DFT results

According to PBE, AlO2Rb [Fd-3m] (+3% biaxial strain in the (110) plane) has a mean in-plane stress, positive in tension of 5.192 GPa.

According to LDA, ZrWO5 [I4mm] has a lattice constant a of 5.272 Å, a lattice constant c of 9.694 Å, a density of 4.377 g/cm³, a mean distance to the nearest neighbour of 1.864 Å, a shortest distance from Zr to its first shell of neighbours of 2.001 Å and a longest distance from Zr to its first shell of neighbours of 2.012 Å.

At the PBEsol level, AsKMn [P4/nmm] shows a shear modulus (Hill average) of 18.75 GPa, a Young's modulus (Hill average) of 44.27 GPa, a largest spin moment on one atom of 3.506 μB, a Poisson's ratio (Hill average) of 0.180 and a longitudinal speed of sound in a polycrystal of 3.460 km/s. When it is measured, the ordered moment is 4.03 μB (powder, for Mn, 14 K, neutron diffraction).

At the PBEsol level, TiMoN2 [P63/mmc] (-1% biaxial strain in the (0001) plane) shows a density of states within about 0.2 eV of the Fermi level of 0.359 states/eV per atom.

At the PBE level, rutile-type IrO2 (-3% biaxial strain in the (001) plane) shows a density of states within about 0.2 eV of the Fermi level of 0.474 states/eV per atom, an energy relative to the unstrained cell of 29.95 meV/atom and a mean in-plane stress, positive in tension of -15.06 GPa.

At the HSE06@PBE level, Mg2O3Zn [P-3m1] (+2% uniaxial strain along [0001], other dimensions held) shows a theoretical band gap of 4.47 eV.

At the r²SCAN level, In2Al3P4As [R3m] (on the lattice of Ga2Al3P4As) (remark: without LO-TO splitting) shows a highest zone-center phonon of 514 cm-1.

According to PBE, Al2CaO6Ti [P4/mmm] has a theoretical smallest direct gap of 0.885 eV.

At the r²SCAN level, BaAu2 [P6/mmm] shows a mean Fermi velocity of 7.435 10⁵ m/s.

According to WC, BiLi2NbO6 [R3] (remark: doubtful: it includes the strain energy of another functional's geometry) has a formation energy of -1.84 eV/atom.

At the PBE level, S2Te2VW [P3m1] (+1.5% biaxial strain in the (0001) plane) shows a magnetic moment of 0.12 μB/atom.

At the optB86b-vdW level, FH2In [P4/mmm] (-1.5% uniaxial strain along [001]) shows a theoretical band gap of 0.00 eV.

According to SevenNet-0+D3(BJ) (machine-learned potential), MgAl2O4 [Imma] has a formation energy of -3.06 eV/atom. Experiment gives MgAl2O4 (Fd-3m) a formation enthalpy of -2299 kJ/mol (298 K, NIST-JANAF thermochemical tables).

According to PBE, Ba2BiO6Sc [P4/mmm] (remark: without LO-TO splitting) has a highest zone-center phonon of 576 cm-1.

At the PET-OMat-S (machine-learned potential) level, Co2IrNi [P3m1] (-0.5% uniaxial strain along [1-100]) shows an energy relative to the unstrained cell of 0.284 meV/atom and a uniaxial stress, positive in tension of -1.529 GPa.

According to RPBE, Br4F2Mg3 [I4/mmm] has a volume of 27.6 Å³/atom.